crystal & space group & system & functional & remark & result & experiment \\
\hline
CuIr & P-6m2 & - & PET-OMAD-S (machine-learned potential) & - & single-crystal elastic constant C44 67.77 GPa; Voigt-Reuss-Hill Poisson ratio ν_VRH 0.329; aggregate compressional wave velocity V_P 4.810 km s⁻¹; S-wave velocity of the polycrystalline material 2.429 km s⁻¹; Debye temperature (elastic) 345.1 K & - \\
TiCo6Ge3Si3 & P-6m2 & - & PET-OMat-S (machine-learned potential) & - & modulus of rigidity (Hill average) 114.3 GPa; Hill-averaged Young's modulus 284.3 GPa; single-crystal elastic constant C11 314.8 GPa; single-crystal elastic constant C12 93.80 GPa; single-crystal elastic constant C13 103.6 GPa; single-crystal elastic constant C33 454.8 GPa & - \\
Ti2ScKO6 & Amm2 & - & SevenNet-0 (machine-learned potential) & without LO-TO splitting & highest optical phonon frequency at Γ 744 cm^-1 & - \\
Nb2Ta2Si3Ge & Pm & - & optB88-vdW & - & density of states within about 0.2 eV of the Fermi energy 0.404 states/eV per atom & - \\
VCrO4-III & - & -1.5% uniaxial strain along [001] & SCAN & - & magnetization M 0.5 μB per atom & - \\
Mn3Co6Ga2Ge & P-3m1 & -1.5% uniaxial strain along [11-20] & PBE & doubtful & magnetization M 1.1 μB per atom & - \\
AlGa7P8 & P-4m2 & - & PBE & doubtful: it includes the strain energy of another functional's geometry & formation energy from the elements -0.4 eV/atom & - \\
BiZrBaNaO6 & F-43m & - & HSE06@PBE & - & calculated electronic band gap 3.2 eV & - \\
RbCsClI & P4mm & -1.2% biaxial strain in the (001) plane & optB88-vdW & - & V/N 47 Å³ per atom & - \\
Ti2SiGeO8 & Immm & +0.5% biaxial strain in the (001) plane & rigid-ion Morse (force field) & - & V/N 10 Å³ per atom & - \\
CaSrHf2O6 & Pmm2 & - & PBE & doubtful & directionally averaged hole effective mass (harmonic mean) 1.877 m_e & - \\
Al2InP2As & P3m1 & +2.25% shear strain between [1-100] and [11-20] & PBE & doubtful & ⟨ε_∞⟩ 9.847; isotropically averaged refractive index n(λ → ∞) 3.138 & - \\
ZrAl2BaO6 & R32 & at 6 GPa & PET-OMAD-S (machine-learned potential) & - & V/N 10 Å³ per atom & - \\
MoNbN2 & Pnnm & - & PBE & - & calculated electronic band gap 0.0 eV & - \\
Rh2VSn & Fm-3m & - & PET-OMat-S (machine-learned potential) & - & V/N 16 Å³ per atom & volume 14.84 Å³/atom (diffraction) \\
TiZrBa2O6 & P4mm & - & PBE & without LO-TO splitting & highest optical phonon frequency at Γ 726 cm^-1 & - \\
MnPS3 & C2/m & - & rev-vdW-DF2 & - & average distance from the S site to its first coordination shell 2.281 Å & - \\
wurtzite GaN & P63mc & - & WC & - & calculated smallest valence-to-conduction band gap at the same k-point 1.872 eV & band gap 3.42 eV (direct) \\
BaSb2 & Pa-3 & - & LDA & doubtful: it includes the strain energy of another functional's geometry & formation energy from the elements -0.2 eV/atom & - \\
4H-Ag & P63/mmc & +2.4% biaxial strain in the (0001) plane, other dimensions held & PBEsol & doubtful & strain energy 13.80 meV per atom & - \\
scheelite WSrO4 & - & -4.5% biaxial strain in the (001) plane, other dimensions held & PBEsol & doubtful & electron effective mass 3.26 m_e & - \\
ZrHfSi2O8 & I-4 & - & revTPSS & - & V/N 10 Å³ per atom & - \\
In3P2Sb & Imm2 & - & MACE-MPA-0 (machine-learned potential) & without LO-TO splitting & highest optical phonon frequency at Γ 309 cm^-1 & In3P2Sb (alloy, F-43m): highest zone-centre phonon 295 cm⁻¹ (film, room-temperature Raman scattering) \\
anatase-type SnO2 & I41/amd & at 9 GPa & PBEsol & doubtful & directionally averaged hole effective mass (harmonic mean) 2.534 m_e & - \\